Calculated properties

Ag2ZnF4 (space group Pbam) / r²SCAN / formation enthalpy: -1.78 eV atom⁻¹
MgV3O9 (space group C2/c) / r²SCAN / formation enthalpy: -2.39 eV atom⁻¹
CaMn3V4O12 (space group C2/m) / r2SCAN+U / formation enthalpy: -2.48 eV atom⁻¹
ScCl3 (space group R-3) / r2SCAN+rVV10 / formation enthalpy: -2.51 eV atom⁻¹; vs measured: formation enthalpy -215 kcal/mol (BiI3 type, 298 K)
SrZn(CN2)2 (space group Cmcm) / r²SCAN / formation enthalpy: -0.57 eV atom⁻¹
SrBON (space group P21/c) / r²SCAN / formation enthalpy: -2.18 eV atom⁻¹
La3ONSe2 (space group C2/m) / r²SCAN / formation enthalpy: -2.58 eV atom⁻¹
Ba3Ho4O9 (space group R32) / r²SCAN / formation enthalpy: -3.51 eV atom⁻¹
SiAs2Te4 (space group R-3m) / r2SCAN+rVV10 / formation enthalpy: 0.07 eV atom⁻¹
SrPdTeO6 (space group P312) / r²SCAN / formation enthalpy: -1.52 eV atom⁻¹
CsMoO2F3 (space group Imma) / r²SCAN / formation enthalpy: -2.71 eV atom⁻¹
ordered Ba0.75Ca0.25O (space group Amm2) / r²SCAN / formation enthalpy: -2.77 eV atom⁻¹
LaOI (space group P4/nmm) / r2SCAN+rVV10 / formation enthalpy: -3.10 eV atom⁻¹
ZnGa2S4 (space group P-42m) / r²SCAN / formation enthalpy: -0.88 eV atom⁻¹
sternbergite (AgFe2S3) / r²SCAN / formation enthalpy: -0.50 eV atom⁻¹
Na3OsH7 (space group P42/mnm) / r²SCAN / formation enthalpy: -0.35 eV atom⁻¹
double perovskite LiLa2NbO6 / r²SCAN / formation enthalpy: -3.32 eV atom⁻¹
rock-salt NaF / r²SCAN / formation enthalpy: -2.95 eV atom⁻¹; vs measured: formation enthalpy -136.6 kcal/mol, or -2.962 eV/atom (298 K)
double perovskite Ba2ScTaO6 (space group Fm-3m) / r²SCAN / formation enthalpy: -3.50 eV atom⁻¹
YOF (space group Fddd) / r²SCAN / formation enthalpy: -4.14 eV atom⁻¹; vs measured: YOF (R-3m): formation enthalpy -1235 kJ/mol (powder, 298 K, oxide melt drop solution calorimetry)
EuCu4P3 (space group P4/mmm) / r²SCAN / formation enthalpy: -0.51 eV atom⁻¹
BaNb2O6 (space group Pmma) / r²SCAN / formation enthalpy: -3.08 eV atom⁻¹
Zn3GaB6PO12 (space group R3m) / r²SCAN / formation enthalpy: -2.22 eV atom⁻¹
Sc5AsS5 (space group C2/m) / r²SCAN / formation enthalpy: -2.09 eV atom⁻¹